Crystal & Space group & Method & Result & observed \\
\hline
ZnSc$_{2}$O$_{4}$ & Fd$\bar{3}$m & HSE06 & calculated minimum direct energy gap 4.88 eV & - \\
LiMgVO$_{4}$ & Cmcm & HSE06 & calculated minimum direct energy gap 5.20 eV & band gap = 3.43 eV (powder, UV-Vis diffuse reflectance) \\
CdSb2O6 & P-31c & HSE06 & calculated minimum direct energy gap 1.81 eV & - \\
BaSiO$_{3}$ & P2$_{1}$2$_{1}$2$_{1}$ & r2SCAN & calculated minimum direct energy gap 5.48 eV & - \\
CsCaAs & P6$_{3}$/mmc & HSE06 & calculated minimum direct energy gap 0.95 eV & - \\
BaSrMg$_{4}$Sb$_{4}$ & P$\bar{3}$m1 & HSE06 & calculated minimum direct energy gap 2.09 eV; mass per unit volume 4.29 g/cm^3; energy relative to the most stable decomposition products 1 meV/atom & - \\
NaLi$_{4}$H$_{5}$ & I4/m & PBEsol & calculated minimum direct energy gap 3.19 eV & - \\
LuInI4 & C2/m & HSE06 & calculated minimum direct energy gap 2.27 eV & - \\
NaAcSe$_{2}$ & R$\bar{3}$m & HSE06 & calculated minimum direct energy gap 3.59 eV & - \\
PbSiO$_{3}$ & Pnma & HSE06 & calculated minimum direct energy gap 4.72 eV & - \\
Sr-hardystonite (Sr$_{2}$ZnSi$_{2}$O$_{7}$) & - & r2SCAN & calculated minimum direct energy gap 4.93 eV & - \\
InRhV$_{2}$O$_{8}$ & Pmma & HSE06 & calculated minimum direct energy gap 2.52 eV & - \\